Simulation summary

EuIn2As2 (P63/mmc); DFT (r2SCAN); longitudinal acoustic velocity (v<sub>L</sub>): 3.84 km s⁻¹; shear sound velocity: 2.24 km s⁻¹; Debye characteristic temperature: 244 K
Cs (caesium) (Fm-3m); vdW-DF3-opt2; longitudinal acoustic velocity (v<sub>L</sub>): 1.26 km s⁻¹; shear sound velocity: 0.609 km s⁻¹; Debye characteristic temperature: 41.1 K [experiment: Cs (Im-3m): Debye temperature 38 K (calorimetric, low-temperature limit); Cs (bcc, Im-3m): longitudinal speed of sound 1090 m/s (293 K), transverse speed of sound 590 m/s]
cubic Laves phase ZrZn<sub>2</sub>; MS2; longitudinal acoustic velocity (v<sub>L</sub>): 5.31 km s⁻¹; shear sound velocity: 3.09 km s⁻¹; Debye characteristic temperature: 404 K [experiment: Debye temperature 327 K (cubic Laves phase, MgCu2 type, polycrystal, calorimetric, at 0 K, zero field)]
α-beryllia; vdW-DF2; longitudinal acoustic velocity (v<sub>L</sub>): 12.0 km s⁻¹; shear sound velocity: 7.44 km s⁻¹; Debye characteristic temperature: 1263 K [experiment: longitudinal speed of sound 12.16 km/s (298 K), transverse speed of sound 7.03 km/s (ceramic, sample density 2.84 g/cm3, not fully dense), Debye temperature 1173 K]
spinel CuRh2S4 (Fd-3m); vdW-DF3-opt2; longitudinal acoustic velocity (v<sub>L</sub>): 5.38 km s⁻¹; shear sound velocity: 2.44 km s⁻¹; Debye characteristic temperature: 319 K
fcc nickel; revPBE; longitudinal acoustic velocity (v<sub>L</sub>): 5.92 km s⁻¹; shear sound velocity: 3.23 km s⁻¹; Debye characteristic temperature: 476 K [experiment: longitudinal speed of sound 6040 m/s, or 6.04 km/s (298 K), transverse speed of sound 3 km/s (298 K), Debye temperature 375 K (coarse-grained)]
Mo<sub>2</sub>BC (molybdenum boron carbide) (Cmcm); BEEF-vdW; longitudinal acoustic velocity (v<sub>L</sub>): 8.11 km s⁻¹; shear sound velocity: 4.67 km s⁻¹; Debye characteristic temperature: 705 K [experiment: Debye temperature 529 K (complex orthorhombic, calorimetric, nominal composition)]
LiYF<sub>4</sub> (lithium yttrium fluoride) (I4<sub>1</sub>/a); DFT (r2SCAN); longitudinal acoustic velocity (v<sub>L</sub>): 5.84 km s⁻¹; shear sound velocity: 2.93 km s⁻¹; Debye characteristic temperature: 425 K
fluorite-type lutetium dihydride (Fm-3m); BEEF-vdW; longitudinal acoustic velocity (v<sub>L</sub>): 4.26 km s⁻¹; shear sound velocity: 2.52 km s⁻¹; Debye characteristic temperature: 375 K [experiment: Debye temperature 361 K]
La2O2(SO4) (C2/c); AM05; longitudinal acoustic velocity (v<sub>L</sub>): 5.33 km s⁻¹; shear sound velocity: 2.65 km s⁻¹; Debye characteristic temperature: 369 K [experiment: Debye temperature 360 K (powder, calorimetric, common value for Y, La, Eu compounds, ±50 K)]
γ′-trinickel aluminide (Pm-3m); rVV10; longitudinal acoustic velocity (v<sub>L</sub>): 6.36 km s⁻¹; shear sound velocity: 3.43 km s⁻¹; Debye characteristic temperature: 495 K [experiment: Debye temperature 438 K (single crystal, from elastic constants, from elastic moduli, Leibfried method)]
EuZn<sub>2</sub>P<sub>2</sub> (P-3m1); optB86b-vdW; longitudinal acoustic velocity (v<sub>L</sub>): 4.67 km s⁻¹; shear sound velocity: 2.68 km s⁻¹; Debye characteristic temperature: 328 K
NiTa2O6 (P42/mnm); DFT (r2SCAN); longitudinal acoustic velocity (v<sub>L</sub>): 6.31 km s⁻¹; shear sound velocity: 3.35 km s⁻¹; Debye characteristic temperature: 487 K
Sr (strontium) (Fm-3m); rev-vdW-DF2; longitudinal acoustic velocity (v<sub>L</sub>): 2.82 km s⁻¹; shear sound velocity: 1.61 km s⁻¹; Debye characteristic temperature: 131 K [experiment: longitudinal speed of sound 2780 m/s (293 K), transverse speed of sound 1.45 km/s, Debye temperature 147 K (fcc)]
hcp hafnium metal; RPBE; longitudinal acoustic velocity (v<sub>L</sub>): 3.71 km s⁻¹; shear sound velocity: 2.09 km s⁻¹; Debye characteristic temperature: 243 K [experiment: longitudinal speed of sound 3840 m/s (polycrystal), transverse speed of sound 2000 m/s (hcp), Debye temperature 252 K (low-temperature value)]
FeGa<sub>3</sub> (iron trigallide) (P4<sub>2</sub>/mnm); revTPSS; longitudinal acoustic velocity (v<sub>L</sub>): 5.59 km s⁻¹; shear sound velocity: 3.26 km s⁻¹; Debye characteristic temperature: 431 K [experiment: Debye temperature 382 K (single crystal, calorimetric, T^3 term of heat capacity below 3 K)]